Calculated properties

AlB2N3 in Cmcm, #63 was studied in rev-vdW-DF2, where its cell volume per atom equals 10.7 Å³/atom.
Within PET-OMat-S (machine-learned potential), Sr2ZrTiO6 in Amm2, #38 (at 4 GPa) is found to have a cell volume per atom of 13.3 Å³/atom.
Within DFT-PBE, InAl2NAs2 in I-4m2 is found to have a cell volume per atom of 19.6 Å³/atom.
Within DFT-PBE, TlGaPAs in Pmm2, #25 (+0.75% biaxial strain in the (001) plane) is found to have a cell volume per atom of 26.3 Å³/atom.
Cd2AgIn in F-43m, #216 was studied in DFT-PBEsol, where its cell volume per atom equals 20.8 Å³/atom.
Within GFN1-xTB (tight binding), PbGe9 in Imm2, #44 (-4.5% uniaxial strain along [100]) is found to have a cell volume per atom of 25.2 Å³/atom.
Si2GeO6 in C222, #21 was studied in DFT (LDA), where its cell volume per atom equals 14.4 Å³/atom.
MoP in P-6m2 (-0.8% biaxial strain in the (0001) plane) was studied in PET-MAD-S 1.6 (machine-learned potential), where its cell volume per atom equals 14.3 Å³/atom. When unstrained MoP (P-6m2) is measured, the volume is 14.35 Å³/atom (diffraction).